First-principles data

| crystal | space group | case | theory | bulk elastic modulus [GPa] | measured |
|---|---|---|---|---|---|
| full-Heusler AlTaFe2 | Fm-3m | - | GGA-PBEsol | 240 | - |
| TiMo3Fe8 | P3m1 | - | PET-OMat-S (machine-learned potential) | 164 | - |
| NaLiSc2Se4 | P4/mmm | - | GGA-PBE | 60 | - |
| alpha-Ga2O3 | R-3c | - | GGA-PBEsol | 220 | bulk modulus 220 GPa (powder, synchrotron X-ray diffraction in a diamond-anvil cell) |
| In3GaAs2Sb2 | P-4m2 | - | MACE-MPA-0+D3(BJ) (machine-learned potential) | 52 | - |
| PtSi (platinum monosilicide) | Pmmn | using the NiSi cell parameters | r²SCAN | 586 | - |
| elpasolite cesium lithium lanthanum chloride | Fm-3m | - | GGA-PBE | 18 | - |
| AlBNP | P3m1 | - | SevenNet-0 (machine-learned potential) | 125 | - |
| BaCaSn2O6 | P4/mmm | - | LDA | 170 | - |
| Pt | Fm-3m | - | GGA-PBE | 250 | bulk modulus 277 GPa (isothermal) |
| L12 ZrIr3 | Pm-3m | - | PET-OMat-S (machine-learned potential) | 261 | - |
| LuScNi4O8 | C2/m | - | PET-OMat-S (machine-learned potential) | 148 | - |